Computed values

1. triclinic Y₂Cu(SO₄)₂(TeO₃)₂ (space group P-1): r2SCAN meta-GGA average volume per atom 13.3 A^3/atom; vs experiment: volume = 13.27 Å³/atom (298 K, diffraction)
2. monoclinic Bi₂Pd(SeO₃)₄(10-1) surface (space group P2₁/c), half a layer of Se₂O₄ termination above O, Bi, O, SeO, PdO₂, SeO, O, Bi, O, Se₂O₄ and O, from the bulk band edges: HSE06 hybrid DFT ionization potential 7.07 eV
3. tetragonal Cu[B(OH)₄]Cl(102) surface (space group P4/n), Cl (out of Cu₂O₂H₂Cl₂) termination above H (out of OH), O (out of BO), half a layer of H, half a layer of H, O, B (out of BO), O (out of OH), Cu₂O₂H₂Cl (out of Cu₂O₂H₂Cl₂) and OH: r2SCAN meta-GGA theoretical Eg,surf 1.08 eV
4. Ca3AlP3 (space group Pnma), (001) surface, ending in half a plane of Ca over Ca, from the bulk band edges: HSE06 hybrid DFT electron affinity 1.21 eV